DFT results

crystal & symmetry & case & method & remark & result & experiment \\
\hline
MoW$_3$Se$_2$Te$_6$ & No. 156 & uniaxial [1$\bar{1}$00] strain of +2.4% & r2SCANh & - & calculated smallest direct gap 0.517 eV & - \\
Ga$_2$Se$_2$S & No. 8 & (100) in-plane biaxial strain of -1.5% & rVV10 & - & calculated smallest direct gap 0.695 eV & - \\
SnSi$_3$ & No. 156 & (0001) in-plane biaxial strain of +0.75% & DFT (r2SCAN) & - & calculated smallest direct gap 0.281 eV & - \\
alpha-V2O5 & Pmmn & +3% biaxial strain in the (100) plane & r2SCAN+rVV10 & - & calculated smallest direct gap 2.559 eV & unstrained V2O5 (Pmmn): smallest direct gap 2.3 eV (powder, diffuse reflectance) \\
InAl$_2$GaAsBi$_3$ & No. 6 & lattice parameters set to InAl$_2$GaAsSb$_3$ values & MVS & - & calculated smallest direct gap 0.510 eV & - \\
MoBa$_3$O$_6$ & No. 12 & - & DFT (PBEsol) & - & calculated smallest direct gap 2.433 eV & - \\
AuNa$_3$Te$_2$ & No. 167 & - & DFT (r2SCAN) & - & calculated smallest direct gap 2.619 eV & - \\
rhombohedral KNbO3 & R3m & +1.5% uniaxial strain along [11-20] & hybrid DFT (HSE06) & - & calculated smallest direct gap 4.454 eV & - \\
Al$_4$GaN$_5$ & No. 87 & pressure: 16 GPa & r2SCAN+D4 & - & calculated smallest direct gap 5.121 eV & - \\
TaNaO$_2$ & No. 194 & - & hybrid DFT (HSE06) & - & calculated smallest direct gap 2.402 eV & - \\
monoclinic fergusonite NbLuO$_4$ & - & (001) plane strained biaxially by +2%, remaining dimensions unchanged & PBEsol0+SOC & - & calculated smallest direct gap 6.136 eV; energy relative to the unstrained cell 9.920 meV/atom; mean in-plane stress, positive in tension 6.518 GPa & - \\
SnSi5P8 & Pm & - & hybrid DFT (HSE06) & doubtful: the cells may differ in a second way, such as a distortion that only some of them made, so their differences needn't come from the stated change & calculated smallest direct gap 0.623 eV & - \\
Sr$_2$SeI$_2$ & No. 164 & - & optB88-vdW & - & calculated smallest direct gap 3.421 eV & - \\
K2TeI6 & Fm-3m & - & r2SCAN50 & - & calculated smallest direct gap 4.051 eV & - \\
Ge$_2$Sn$_4$Se$_5$Te & No. 156 & (11$\bar{2}$0) in-plane biaxial strain of -0.5% & hybrid DFT (HSE06) & - & calculated smallest direct gap 0.483 eV & - \\
ZnMgRbBO$_3$Br$_2$ & No. 146 & lattice parameters set to KMgZnBO$_3$Br$_2$ values & PBE0 & - & calculated smallest direct gap 6.383 eV & - \\
Cd$_3$MgS$_3$Se & No. 156 & (0001) in-plane biaxial strain of -2.4% & SCAN0 & - & calculated smallest direct gap 2.790 eV & - \\
CuSc$_3$O$_6$ & No. 2 & (010) in-plane biaxial strain of +1.5% & mTASK & - & calculated smallest direct gap 1.420 eV & - \\
CH4 & I-43m & - & HSE06+D3 & - & calculated smallest direct gap 9.450 eV & - \\
WBa$_2$O$_5$ & No. 62 & uniaxial [001] strain of +1% & DSH & - & calculated smallest direct gap 5.552 eV & unstrained WBa2O5 (Pnma): band gap 3.9 eV (powder, UV-vis diffuse reflectance) \\
PdF$_4$ & No. 43 & - & DFT (r2SCAN) & - & calculated smallest direct gap 1.315 eV & - \\
Mg3Cd4S5Se2 & R3m & on the lattice of Mg3Zn4S5Se2 & r2SCAN0+SOC & - & calculated smallest direct gap 3.867 eV & - \\
Cd2Zn2S3Se & R3m & - & hybrid DFT (HSE06) & - & calculated smallest direct gap 2.203 eV & - \\
PtKRbH$_2$ & No. 160 & - & hybrid DFT (HSE06) & - & calculated smallest direct gap 3.170 eV & - \\
WCaRaBaO$_6$ & No. 216 & - & hybrid DFT (HSE06) & - & calculated smallest direct gap 4.299 eV & - \\
Cd$_3$STe$_2$ & No. 44 & (001) in-plane biaxial strain of -3% & LDA (VWN) & - & calculated smallest direct gap 0.193 eV & - \\
Zn$_2$SeTe & No. 115 & uniaxial ε_[001] = +1.5%, ε$_⊥$ = 0 & hybrid DFT (HSE06) & - & calculated smallest direct gap 1.894 eV & unstrained ZnSe0.5Te0.5 (alloy, F-43m): band gap 2.12 eV \\
B$_5$N$_4$Sb & No. 82 & - & HSE12s & - & calculated smallest direct gap 3.994 eV & - \\
Be$_4$CsAs$_3$ & No. 123 & - & GW (G0W0 from r2SCAN) & - & calculated smallest direct gap 1.542 eV & - \\
Al$_2$Ga$_3$In$_2$As$_7$ & No. 160 & - & hybrid DFT (HSE06) & - & calculated smallest direct gap 0.850 eV & - \\
RbCs$_3$Se$_2$ & No. 115 & - & PBEsol+D3(BJ) & - & calculated smallest direct gap 1.736 eV & - \\
Y$_4$CaSe$_7$ & No. 8 & - & GW (G0W0 from PBEsol) & - & calculated smallest direct gap 2.119 eV & - \\